Computed values

Sr2YPaAs4 (strontium yttrium protactinium arsenide) (space group #10) was studied in r2SCAN+rVV10 shifted to the HSE06 gap, where its 589 nm refractive index for polarization 33° off the c-axis equals 3.11, its refractive index along the b axis at 589 nm equals 3.96 and its n(589 nm) at 14° from the a axis equals 3.96.
ordered Sn0.25Ge0.75S (space group #6) was studied in r2SCAN+rVV10, where its computed bandgap energy equals 1.23 eV. In experiments on Sn0.25Ge0.75S (Pnma), the band gap is 1.4 eV (nanostructure, diffuse reflectance).
Within DFT (r2SCAN), κ-Co3AlC (space group Pm-3m) (remark: metallic, and in good metals electrons carry most of the heat) is found to have a B/G of 1.83, a longitudinal sound velocity vL of 7.45 km s⁻¹, a transverse sound velocity of 4.19 km s⁻¹, a Debye velocity of 4.66 km s⁻¹, a Debye temperature θD of 638 K and a minimum lattice thermal conductivity κ_min of 1.9 W/(m·K).
the Ca-Y-In compound CaYIn2 (space group #123) was studied in DFT (r2SCAN), where its principal component of the electric field gradient at the indium site equals -4.16 ×10²¹ V/m², its ηQ(In) equals 0.88, its size of the In NMR quadrupolar coupling CQ equals 77.7 MHz and its frequency of the uppermost In NQR line equals 12.1 MHz.
the Hf-Ni-Pd-Al compound Hf3Ni2PdAl3 (space group #189) was studied in DFT (r2SCAN), where its real part of the dielectric constant at a wavelength of 633 nm equals 9.1 and its imaginary relative permittivity (2nk) at 633 nm equals 31.
Within DFT (r2SCAN), the Ca-Eu-Au-In compound CaEuAu2In4 (space group #38) is found to have an average QTAIM atomic volume of Ca of 15.0 Å³, an average QTAIM atomic volume of Eu of 21.0 Å³, an average QTAIM atomic volume of Au of 28.2 Å³ and an average QTAIM atomic volume of In of 25.1 Å³.
V3W3Si2 (vanadium tungsten silicide) (space group #155) was studied in DFT (r2SCAN), where its ε″ (interband, 0.5 eV) equals 52, its ε″ (interband, 0.75 eV) equals 53, its ε″ (interband, 1 eV) equals 46, its ε″ (interband, 1.25 eV) equals 41, its ε″ (interband, 1.5 eV) equals 38 and its ε″ (interband, 2 eV) equals 34.
Within hybrid DFT (HSE06), PaMo2O8 (protactinium molybdenum oxide) (space group #8) is found to have a computed smallest direct band-gap energy Eg,dir of 1.73 eV.
Within DFT (r2SCAN), the Nb-Rh-Zn compound NbRhZn (space group #194) is found to have a real part of the dielectric constant at a wavelength of 633 nm of 2.8 and an imaginary relative permittivity (2nk) at 633 nm of 31.
C28H38Cl2Cu2N2P2PtS2 (space group #2) was studied in r2SCAN+rVV10, where its dNN(H–C) equals 1.08 Å, its dNN(N–C) equals 1.15 Å, its minimum C–C interatomic distance equals 1.26 Å, its dNN(C–S) equals 1.75 Å, its dNN(C–P) equals 1.81 Å and its dNN(Cu–C) equals 1.97 Å.
Within r2SCAN+rVV10, Bi2BrS4Sc (space group #12) is found to have a CBM effective mass of 0.80 mₑ.
Na2SnF4 (sodium tin fluoride) (space group #15) was studied in DFT (r2SCAN), where its CBM effective mass equals 0.99 mₑ.